Crystal	Symmetry	System	Method	Result	expt.
Hf2Zn3Al3	Pmmm, no. 47	-	r2SCAN meta-GGA	lattice parameter a 4.019 Å; unit-cell parameter b 4.038 Å; c-axis lattice parameter 8.001 Å	-
Sb2SnSe5	P1, no. 1	-	r2SCAN+D3(BJ)	lattice parameter a 6.544 Å; unit-cell parameter b 6.847 Å; c-axis lattice parameter 7.012 Å	-
Sn2PtS2Se4	P3m1, no. 156	P substitutional on S (next to 3 Pt), substituted fraction x = 1/8	r2SCAN+rVV10	lattice parameter a 3.743 Å; c-axis lattice parameter 17.30 Å; mean dopant–neighbour distance over the 3 closest atoms 2.397 Å; relative change in volume per atom -0.912 %	-
MgHf2In3	Cmmm, no. 65	Al substitutional on Mg, substituted fraction x = 1/6	r2SCAN meta-GGA	lattice parameter a 4.207 Å; unit-cell parameter b 13.58 Å; c-axis lattice parameter 4.453 Å; mean dopant–neighbour distance over the 12 closest atoms 3.089 Å; relative change in volume per atom -0.520 %	-
SbFeO2F2	C2/c, no. 15	Hf substitutional on Sb, substituted fraction x = 1/6	r2SCAN meta-GGA	lattice parameter a 11.69 Å; unit-cell parameter b 5.027 Å; c-axis lattice parameter 5.589 Å; mean dopant–neighbour distance over the 4 closest atoms 2.064 Å; relative change in volume per atom 1.251 %	-
γ-trisilicon tetranitride	-	-	HSE06 hybrid DFT	lattice parameter a 7.711 Å; mass density 4.064 g cm⁻³; ⟨d_NN⟩ 1.799 Å; mean Si–neighbor distance (4 nearest neighbors) 1.838 Å	a = 7.734 Å (γ (cubic spinel), synchrotron radiation), density = 4 g/cm³ (γ)
Zr2Co2Cu	P4/mbm, no. 127	-	r2SCAN meta-GGA	lattice parameter a 6.810 Å; c-axis lattice parameter 3.307 Å; mass density 7.878 g cm⁻³; ⟨d_NN⟩ 2.545 Å; shortest interatomic distance 2.516 Å	-
AgInSe2	R-3m	Ca substituting for In, 14.3% Ca	r2SCAN meta-GGA	lattice parameter a 3.995 Å; c-axis lattice parameter 19.70 Å; mean dopant–neighbour distance over the 6 closest atoms 2.954 Å; relative change in volume per atom 0.572 %	-
Al4As3Sb	Cm	-	r2SCAN meta-GGA	lattice parameter a 13.47 Å; unit-cell parameter b 8.186 Å; c-axis lattice parameter 9.775 Å	-
ordered HfNbS2.5Te1.5	Pm, no. 6	As substitutional on Te (site 3 of 3), substituted fraction x = 1/6	r2SCAN+D3(BJ)	lattice parameter a 6.236 Å; unit-cell parameter b 3.572 Å; c-axis lattice parameter 12.94 Å; mean dopant–neighbour distance over the 3 closest atoms 2.592 Å; relative change in volume per atom -1.407 %	-
V3Cr4	R3m	Mn substituting for V (site 1 of 3), 1 in 12	r2SCAN meta-GGA	lattice parameter a 4.067 Å; c-axis lattice parameter 17.48 Å; mean dopant–neighbour distance over the 14 closest atoms 2.640 Å; relative change in volume per atom -0.822 %	-
RuSn2	I4/mcm, no. 140	-	DFT (PBEsol)	lattice parameter a 6.355 Å; c-axis lattice parameter 5.715 Å	a = 6.389, c = 5.693 Å (diffraction)
RhSbO4	P21/c, no. 14	-	HSE06 hybrid DFT	lattice parameter a 5.530 Å; unit-cell parameter b 4.633 Å; c-axis lattice parameter 5.593 Å; mass density 7.233 g cm⁻³; ⟨d_NN⟩ 1.972 Å; angle β between the conventional lattice vectors a and c 112.3 degrees	-
Mg2AsN3	Cmc21, no. 36	S substitutional on N (next to 1 As), substituted fraction x = 1/24	HSE06 hybrid DFT	lattice parameter a 10.04 Å; unit-cell parameter b 5.789 Å; c-axis lattice parameter 5.070 Å; relative change in volume per atom 3.116 %	-
ordered AgBS1.5Se0.5	C2, no. 5	-	r2SCAN meta-GGA	lattice parameter a 10.05 Å; unit-cell parameter b 5.469 Å; c-axis lattice parameter 5.695 Å	-
AuAg12Sn3	Amm2, no. 38	Zn substitutional on Sn (site 1 of 2), substituted fraction x = 1/6	r2SCAN meta-GGA	lattice parameter a 4.804 Å; unit-cell parameter b 11.82 Å; c-axis lattice parameter 10.22 Å; mean dopant–neighbour distance over the 12 closest atoms 2.890 Å; relative change in volume per atom -1.590 %	-